First-principles data

We ran DFT (r2SCAN) on B2 ZrRu (Pm-3m, cubic) and found that its c44 is 68.87 GPa, its direction-averaged Drude plasma frequency is 4.770 eV, its orientationally averaged ρλ figure of merit is 17.51 10⁻¹⁶ Ω m², its Poisson's ratio νH in the Hill approximation is 0.301, its longitudinal sound speed in the polycrystalline material is 5.800 km/s and its transverse elastic wave velocity in the polycrystal is 3.095 km/s.
When half-Heusler MgNiBi (F-43m, cubic) is calculated with DFT-PBEsol, the c44 is 36.85 GPa, the Poisson's ratio νH in the Hill approximation is 0.281, the longitudinal sound speed in the polycrystalline material is 3.955 km/s, the transverse elastic wave velocity in the polycrystal is 2.181 km/s and the Debye temperature from elastic constants is 268.2 K.
We ran SevenNet-0 (machine-learned potential) on HfMoVC2 (R3m) and found that its c44 is 67.60 GPa, its Poisson's ratio νH in the Hill approximation is 0.362, its longitudinal sound speed in the polycrystalline material is 6.035 km/s, its transverse elastic wave velocity in the polycrystal is 2.807 km/s and its Debye temperature from elastic constants is 407.4 K.
We ran PET-OMAD-S (machine-learned potential) on tetragonal Ti2HfC3 (I4/mmm, tetragonal) and found that its c44 is 138.1 GPa, its Poisson's ratio νH in the Hill approximation is 0.225, its longitudinal sound speed in the polycrystalline material is 7.605 km/s, its transverse elastic wave velocity in the polycrystal is 4.530 km/s and its Debye temperature from elastic constants is 675.6 K.
When trigonal Hf3CN2 (P-3m1, trigonal) is calculated with PET-MAD-S 1.6 (machine-learned potential), the c44 is 177.8 GPa, the Poisson's ratio νH in the Hill approximation is 0.220, the longitudinal sound speed in the polycrystalline material is 5.602 km/s, the transverse elastic wave velocity in the polycrystal is 3.355 km/s and the Debye temperature from elastic constants is 483.3 K.
When HfZrTiN3 (I4mm) is calculated with PET-OMAD-S (machine-learned potential), the c44 is 114.8 GPa, the Poisson's ratio νH in the Hill approximation is 0.251, the longitudinal sound speed in the polycrystalline material is 7.011 km/s, the transverse elastic wave velocity in the polycrystal is 4.042 km/s and the Debye temperature from elastic constants is 602.1 K.
When Heusler LuPd2Sn is calculated with DFT-PBEsol, the c44 is 48.47 GPa, the Poisson's ratio νH in the Hill approximation is 0.389, the longitudinal sound speed in the polycrystalline material is 3.890 km/s, the transverse elastic wave velocity in the polycrystal is 1.658 km/s and the Debye temperature from elastic constants is 212.3 K. Experimentally, it has a Debye temperature of 246 K (cubic L21 Heusler, ceramic, calorimetric, relaxation calorimetry).
When TaWMoP3 (P3m1) is calculated with PET-OMat-S (machine-learned potential), the c44 is 181.1 GPa, the Poisson's ratio νH in the Hill approximation is 0.235, the longitudinal sound speed in the polycrystalline material is 6.215 km/s, the transverse elastic wave velocity in the polycrystal is 3.659 km/s and the Debye temperature from elastic constants is 489.7 K.